Simulation summary

1. Zr5CN4 [R-3m], (10-10) plane strained biaxially by +0.8%: PBEsol volume 12.1 Å3/atom
2. CdZrCSe [P3m1]: PBE volume 23.1 Å3/atom
3. VMoN2 [R-3m]: PET-OMAD-S (machine-learned potential) volume 9.2 Å3/atom
4. ordered Ge0.5Si0.5O2 [F-43m]: PBEsol volume 18.9 Å3/atom
5. TiGeSiO6 [P2], [001] axis strained uniaxially by -3.6%: MACE-MPA-0 (machine-learned potential) volume 16.8 Å3/atom
6. ordered PtSi0.5Ge0.5 [Pmc2_1]: PBEsol volume 15.7 Å3/atom
7. TiPtNi2Si4 [Pm], under an applied pressure of 10 GPa: revPBE volume 13.3 Å3/atom
8. ThRu3Si2 [P6/mmm], (11-20) plane strained biaxially by +2%: r2SCAN volume 16.8 Å3/atom
9. HfCo2Si2 [I4/mmm]: PET-OMat-S (machine-learned potential) volume 13.4 Å3/atom
10. SiGeP2O [P2_1]: SevenNet-l3i5 (machine-learned potential) volume 18.3 Å3/atom
11. W2Mo2S3Se5 [P3m1], +1.6% biaxial strain in the (0001) plane: GFN1-xTB (tight binding) volume 18.9 Å3/atom
12. antimony [Pm-3m]: r2SCAN volume 29.5 Å3/atom; vs experimental value: volume = 31.55 Å³/atom (diffraction)
13. MgZnO2 [Cm], Cm order with 56% unlike pairs: rigid-ion Morse (force field) volume 11.8 Å3/atom
14. LuGaPb [Imma]: MACE-MPA-0 (machine-learned potential) volume 25.3 Å3/atom
15. TlNaLi2Cl6 [Pmm2], at 4.5 GPa: vdW-DF2 volume 22.2 Å3/atom
16. MoO2Se [P4/mmm]: PBE volume 18.2 Å3/atom